First-principles data

[DFT (r2SCAN)] YAgTe2 (100) surface (space group P-421m), 10.4 Å film (remark: doubtful: it includes the strain energy of another functional's geometry): surface energy per unit area = 0.45 J/m2
[DFT (PBEsol)] Zn2SiO4-II, V(Si)^{0} center, 28-atom cell, from the pure elements: ΔEf = 14.66 eV
[hybrid DFT (HSE06)] marcasite FeS2 (001) surface, 5.1 Å film (remark: doubtful: the k-mesh, or the interpolation on it, may be too coarse): E_vac − E_CBM = 5.02 eV
[DFT (PBEsol)] SrZn2Sb2 (space group P-3m1), (11-20) surface, 4.5 Å film: surface energy per unit area = 0.47 J/m2
[rev-vdW-DF2] WMoSTe3 (space group P3m1), I(Te) center (site 3 of 3), 8.33% I: unit-cell parameter a = 3.440 Å, c-axis lattice parameter = 13.58 Å, ⟨d⟩ from the doped site to its 3 NNs = 2.756 Å, relative change in volume per atom = -0.300 %
[WC] Si2CGe (11-20) surface (space group P3m1), 3.4 Å film: surface energy per unit area = 0.58 J/m2
[DFT (PBE)] NaLiSn4As4 (space group P2/m): density = 5.212 g/cm^3, mean nearest-neighbour (NN) spacing = 2.769 Å, unit-cell parameter a = 7.057 Å, b = 4.032 Å, c-axis lattice parameter = 9.262 Å, lattice parameter β (conventional cell) = 103.4 deg
[PBE+D3(BJ)] Mg3S2Se (space group C2/m), As substituting for S, under +2% of biaxial strain in the (11-20) plane ({110} on the underlying cubic axes), 1 in 8: theoretical largest eigenvalue gap in the neighborhood of the Fermi level = 1.685 eV, theoretical E_gap (HOMO-LUMO) = 0.000 eV
[DFT (PBEsol)] BaNiS2 (space group P4/nmm), Al(Ni) center, 25% Al: near-Fermi-level density of states (DOS, window half-width ≈ 0.4 eV) = 0.477 states/eV per atom, spin polarisation near the Fermi level = -15.66 %, net spin magnetisation per cell = 1.56 μ_B, maximum site-projected spin moment = 0.454 μ_B
[DFT (PBE)] K2PdCl6 (space group Fm-3m), (111) surface, 17.2 Å film: mean nearest-neighbour (NN) spacing = 2.586 Å, z_max − z_min of the slab's atomic positions = 14.24 Å, shortest nearest-neighbor distance = 2.343 Å
[DFT (PBE)] ScInSi2O7 (space group C2), Ga(Si) center, 1 in 6 (remark: doubtful: it includes the strain energy of another functional's geometry): substitutional energy = 5.18 eV
[DFT (r2SCAN)] h-WO3 (space group P6/mmm), V(O)^{0} center (site 2 of 2), 24-atom cell, W-rich: ΔEf = 1.32 eV
[DFT (PBE)] Cd2HgS2Se (space group P3m1): unit-cell parameter a = 4.278 Å, c-axis lattice parameter = 10.47 Å
[DFT (PBE)] InGaAlP3 (space group Imm2): CBM effective mass = 0.13 m_0
[DFT (r2SCAN)] ScGaAl2O6 (space group R3), V(O)^{0} center (site 2 of 2), 40-atom cell, from the pure elements: ΔEf = 6.23 eV
[SevenNet-0 (machine-learned potential)] BaSrZrTiO6 (space group Pmm2): bulk elastic modulus = 125 GPa
[SevenNet-0 (machine-learned potential)] columbite-type SnO2: atomic volume = 12.4 A^3/atom; vs experimental value: SnO2 (P42/mnm): volume 11.97 Å³/atom (diffraction)
[DFT (PBEsol)] CsRbNi2Cl6 (space group P-6m2) (remark: doubtful): harmonic average of the effective mass of holes over crystal directions = 1.517 m_0
[DFT (PBE)] Sc7InN8 (space group P2/m): unit-cell parameter a = 5.555 Å, b = 3.211 Å, c-axis lattice parameter = 10.62 Å, lattice parameter β (conventional cell) = 99.83 deg
[DFT (PBEsol)] ThSbTe (space group P4/nmm), V(Sb)^{0} center, 24-atom cell: near-Fermi-level density of states (DOS, window half-width ≈ 0.4 eV) = 0.534 states/eV per atom
[DFT (PBEsol)] RuCoAl (001) surface (space group Cmcm), 8.5 Å film: WF = 4.84 eV
[DFT (PBEsol)] TiTaC2 (space group R-3m): near-Fermi-level density of states (DOS, window half-width ≈ 0.2 eV) = 0.297 states/eV per atom, average vF = 6.732 10⁵ m/s
[DFT (PBEsol)] bcc Fe (001) surface (space group Im-3m), 8.5 Å film: total magnetic moment per atom = 2.62 μ_B/atom
[HSEsol] GaAl3N4 (space group C222), V(Ga)^{0} center, under -2.4% of biaxial strain in the (110) plane ({100} on the underlying cubic axes), 32-atom cell: theoretical largest eigenvalue gap in the neighborhood of the Fermi level = 1.563 eV, theoretical E_gap (HOMO-LUMO) = 0.669 eV, net spin magnetisation per cell = 3 μ_B, maximum site-projected spin moment = 0.494 μ_B; vs experimental value: GaAl3N4 (alloy, P63mc): band gap 5.2 eV (film, doped, 295 K, photoluminescence)